Simulation summary

* BiSc4Te2S [#47]: r²SCAN ΔEf -1.31 eV atom⁻¹
* ordered CsLaS0.5Se1.5 [#156], arsenic-for-selenium substitution (As_Se) (site 2 of 3), 8.33% As-doped: r²SCAN+D3(BJ)-ATM total spin magnetic moment of the cell 1 Bohr magnetons, largest on-site spin moment 0.557 Bohr magnetons
* BaBF5 [Pmn21], Al substituting for B, 1 in 4: HSE length of lattice vector a 5.079 Å, length of lattice vector b 8.794 Å, c-axis lattice parameter 4.509 Å, average nearest-neighbor distance at the 4-coordinate dopant site 1.673 Å, ΔV_atom/V_atom 3.170 %
* Ni6Zn2Ge (nickel zinc germanide), (10-10) slab, thickness t ≈ 12 Å (ordered-cell indices), Au substitution at the outermost Ni sites: AM05 work function φ 5.01 eV
* TiTaC [R3m], neutral Ti vacancy (site 1 of 2), 24-atom cell: r²SCAN+SOC DOS near EF (about ±0.4 eV) 0.508 states/eV per atom
* Mn2Pt6Ni [Fmmm], (001) surface, 17.4 Å film: HSE (remark: not the ground state) net magnetic moment μ 1.22 μB/atom
* copper germanium sulphide (Cu2GeS3) [#44], (100) surface, t_film = 9.4 Å: HSE calculated E_gap 1.00 eV; vs lab value: bulk Cu2GeS3 (Cc): band gap = 1.65 eV (powder, 295 K, quantum-efficiency edge)
* YGe3 (yttrium germanide) [#63]: PET-OMat-S (machine-learned potential) volume 21.0 Å^3/atom
* CoAl5 [P-3m1], Ge substituting for Al (site 2 of 3), 1 in 20: TM (remark: doubtful: it includes the strain energy of another functional's geometry) substitutional energy 0.19 eV
* Cr2Ti3C2N3 [#166], neutral vacant titanium site (Va_Ti) (next to 3 C and 3 N), pure-element reservoirs, 40-atom supercell: r²SCAN energy of formation 6.14 eV
* SrNbIr intermetallic [#129]: PET-OMat-S (machine-learned potential) (remark: without LO-TO splitting) highest phonon wavenumber at q = 0 (without LO–TO splitting) 242 1/cm
* Cd2Hg3STe4 [Cm]: GGA-PBEsol ΔEf -0.25 eV atom⁻¹
* Ir3Cu intermetallic [#123], neutral iridium on the copper site (Ir_Cu), 32 atoms/cell: mBEEF DOS near EF (about ±0.4 eV) 0.864 states/eV per atom
* ordered CdAl0.75Ga0.25BiTe [#160]: SevenNet-0 (machine-learned potential) Debye temperature ΘD from the average sound velocity 138.1 K
* Ta2Pd9Ga intermetallic [#123], neutral vacant palladium site (Va_Pd) (site 4 of 4), pure-element reservoirs, 24-atom supercell: GGA-PBEsol energy of formation 2.02 eV
* ScNb2B6 (scandium niobium boride) [#191], (10-10) surface, t_film = 9.3 Å: r²SCAN surface energy per unit area 3.67 J m⁻²
* SnGe9Si2 [#8], neutral vacant germanium site (Va_Ge) (site 5 of 9), pure-element reservoirs, 36-atom supercell: r²SCAN energy of formation 2.94 eV
* MgScPd6 intermetallic [#123]: WC DOS near EF (about ±0.4 eV) 0.857 states/eV per atom
* Ni6SnTe2 [I4mm], (100) surface, 7.5 Å film: HSE (remark: doubtful: it includes the strain energy of another functional's geometry) surface energy per unit area 1.17 J m⁻²
* Ba6PtAs2 (barium platinum arsenide) [#2], cobalt-for-platinum substitution (Co_Pt), 1 out of 4: MACE-MPA-0 (machine-learned potential) substitutional energy 3.12 eV
* Si3GeS4 [Cm]: HSE06+D3(BJ) mh* (harmonic average over directions) 0.292 m₀, alloy formation enthalpy from the Cmc21 parent compounds SiS and GeS 1.078 meV per atom
* CuAsF5 [#15]: HSEsol (remark: not the ground state) net magnetic moment μ 0.14 μB/atom
* ordered Mg0.4Zn0.6Se(100) slab [#119], t_film = 8.1 Å: HSE average distance from each atom to its closest neighbor 2.446 Å, film thickness t from the outermost nuclear positions 6.637 Å, shortest interatomic distance d_min 2.411 Å
* rocksalt plutonium telluride(110) slab, t_film = 6.5 Å: GGA-PBEsol surface energy per unit area 0.96 J m⁻²